Sb₄SeTe₅ (C2/m), ultrathin sheet, 1 monolayer
functional: LDA
calculated minimum direct band gap: 0.847 eV

ScInO₃ (P3m1), (112̄0) slab, 11.8 Å thin film
functional: r2SCAN
mean distance to the closest neighbouring atom: 2.080 Å
separation of the film's two opposite outermost atomic planes: 10.62 Å
shortest interatomic distance: 1.944 Å

IrZr₃Hf₄Si₈ (Pm)
functional: AM05
electronic DOS in a window of about ±0.4 eV centered on the Fermi energy: 0.412 states/eV per atom

Sc₂Se₂Te (R3̄m), ultrathin sheet, 2 monolayers
functional: HSE06
calculated VBM–CBM gap: 1.83 eV

tungsten sulfoselenide (WSeS) (C2/m), ultrathin sheet, 2 monolayers
functional: SevenNet-0+D3(BJ) (machine-learned potential)
cleavage energy: 0.51 J/m2

CdHgSTe (P3m1), (11-20) surface, 4.5 Å film
functional: PBE
mean distance to the closest neighbouring atom: 2.555 Å
separation of the film's two opposite outermost atomic planes: 3.106 Å
shortest interatomic distance: 2.477 Å

Cu3Au-type Pt₃Mn, (111) slab, 4.5 Å thin film
functional: r2SCAN+rVV10
electronic DOS in a window of about ±0.2 eV centered on the Fermi energy: 0.778 states/eV per atom
spin polarization near the Fermi level: -7.97 %
maximum site-projected spin moment: 4.210 μB

platinum (Pt) (Fm3̄m)
functional: PET-OMAD-S (machine-learned potential)
B0: 264 GPa
expt.: bulk modulus 278 GPa

BaZrTe6 (Amm2), sheet, 2 layers
functional: PBE+D3(BJ)
remark: doubtful
cleavage energy: 0.47 J/m2

BiSb3S6 (Cm)
functional: r2SCAN+D3(BJ)
ρ_calc: 4.982 g/cm3
mean distance to the closest neighbouring atom: 2.513 Å
lattice parameter a: 14.43 Å
b: 3.821 Å
c-axis lattice parameter: 9.338 Å
angle between the a and c axes of the conventional cell: 96.83 deg

Ge₃Si (Pmn2₁)
functional: PBEsol
enthalpy of formation: 0.03 eV/atom

stannous fluoride (SnF₂) (P4₁2₁2), germanium-on-tin substitution, 1 of 8 replaced
functional: PET-OMat-S (machine-learned potential)
substitution energy E_sub: 0.54 eV

Pt₃PO₄F₃ (R3), nitrogen-on-oxygen substitution (4-fold site), 25% N doping
functional: PBE
cell spin magnetic moment: 1 μB
maximum site-projected spin moment: 0.169 μB

potassium tetrachloropalladate(II) (K₂PdCl₄) (P4/mmm), neutral potassium vacancy, 28-atom simulation cell, +0.75% equibiaxial strain parallel to (001)
functional: PBEsol
mean outward relaxation of the nearest neighbours around the defect: 0.072 Å
maximum displacement of a host atom from its unrelaxed position: 0.174 Å

C15 LaMg₂
functional: PBEsol
electronic DOS in a window of about ±0.4 eV centered on the Fermi energy: 0.999 states/eV per atom

BiSr₃BaSb (Imm2)
functional: PBEsol
enthalpy of formation: -0.81 eV/atom

ScIn3N4 (P-43m)
functional: PBEsol
lattice parameter a: 4.951 Å

NbHfO₄ (Pmmn), (100) slab, 7.1 Å thin film
functional: PW91
remark: doubtful: it includes the strain energy of another functional's geometry
γ_surf: 0.72 J/m2

GaAlNP (R3m), Mg substituting for Ga, 7.69% Mg
functional: r2SCAN
lattice parameter a: 3.447 Å
c-axis lattice parameter: 17.62 Å
mean nearest-neighbor distance dNN of the dopant site: 1.998 Å
ΔV/V (per-atom volumes): -0.174 %

Sb₈S₆Te₅Se (Pm)
functional: PBE+D3(BJ)
enthalpy of formation: -0.22 eV/atom

Hf₂S₂SeTe (Pm)
functional: LDA
remark: doubtful: it includes the strain energy of another functional's geometry
enthalpy of formation: -1.37 eV/atom

Cu₂Pt (P2₁/m)
functional: PBEsol
calculated VBM–CBM gap: 0.00 eV

PtBaSi₃ (I4mm), (100) slab, 4.4 Å thin film
functional: MACE-MPA-0 (machine-learned potential)
γ_surf: 0.70 J/m2

MoRe (R-3m), (10-10) surface, 4.8 Å film
functional: PBEsol
work function: 4.23 eV